Calculated properties

According to HSE06, Ag₂O₃Sr₂ (space group #43) has a calculated smallest valence-to-conduction band separation at the same k-point of 3.39 eV and a mass per unit volume of 5.93 g/cm3.

According to r2SCAN, AlO₅SbSr₂ (space group #4) has a calculated smallest valence-to-conduction band separation at the same k-point of 3.88 eV.

At the HSE06 level, CrKOS₂V (space group #74) shows a calculated smallest valence-to-conduction band separation at the same k-point of 1.55 eV.

According to r²SCANh, Li22Mg5Mn4N18 (space group P1) has a calculated smallest valence-to-conduction band separation at the same k-point of 0.84 eV, a mass per unit volume of 2.57 g/cm3 and an energy above the convex hull of competing phases of 60 meV/atom.

At the r²SCAN+rVV10 level, F₂SSn (space group #1) shows a calculated smallest valence-to-conduction band separation at the same k-point of 0.46 eV.

As measured, Al2O5Si (Pnma) has a band gap of 9.1 eV (single crystal, XPS valence edge plus core-level electron energy loss onset). According to HSE06, Al₂O₅Si (space group #36) has a calculated smallest valence-to-conduction band separation at the same k-point of 6.13 eV.

At the r²SCAN+rVV10 level, Ca5CAs2 (space group Pbam) shows a calculated smallest valence-to-conduction band separation at the same k-point of 0.14 eV.

According to r²SCAN+U, CuLaO₆RuSr (space group #7) has a calculated smallest valence-to-conduction band separation at the same k-point of 1.03 eV.